Simulation summary

| crystal | space group | case | method | remark | result | observed |
|---|---|---|---|---|---|---|
| PrRe4Si2 | Cmmm | wavelength: 633, thickness: 10 | PBEsol | - | color coordinate b* -6; chroma in the L*a*b* color space 6; solar-weighted absorptance of a planar surface 50 %; light transmittance τv of a layer of thickness 10 nm under daylight illumination 29 %; hyperbolic bandwidth 0.00 eV; polarization contrast in reflectance at 633 nm 3 points | - |
| La2ZnO4 | Cmce | (100) surface | r2SCAN | - | ionization potential 4.85 eV | - |
| TeO2 | P2_12_12_1 | - | rev-vdW-DF2 | - | atomic volume 15.2 Å³ per atom | volume = 15.23 Å³/atom (diffraction) |
| SrZr5O11 | P2_1/c | - | r2SCANh, of the electrons alone, at long wavelengths | - | birefringence 0.048; refractive index (RI) 1.949 | - |
| MgGeP2 | I-42d | - | r2SCANh | - | magnetic moment 0.00 μB per atom | - |
| Bi2Ge3O9 | P6_3/m | - | r2SCAN | - | crystallographic density Dx 6.16 g cm⁻³; energy relative to competing phases 21 meV/atom; E_coh 4.63 eV/atom | - |
| Mn2ScO6 | P-31m | - | r2SCAN | without scattering by electrons or spins; metallic, and in good metals electrons carry most of the heat; the lattice part leaves out scattering by electrons, so may be too high | a-axis lattice thermal conductivity at 300 K (r2SCAN, phonon BTE) 11.51 W/(m K); lattice thermal conductivity along the b axis at 300 K (BTE, r2SCAN) 11.51 W/(m K); phonon thermal conductivity along the c axis at 300 K from r2SCAN Boltzmann transport calculations 7.05 W/(m K); isotopically pure average lattice thermal conductivity at 300 K (r2SCAN, BTE) 10.03 W/(m K); r2SCAN Boltzmann-transport lattice thermal conductivity κl along the best-conducting direction at 300 K 11.51 W/(m K) | - |
| Cu2GaAlO4 | P-3m1 | - | r2SCAN | - | atomic volume 10.4 Å³ per atom | - |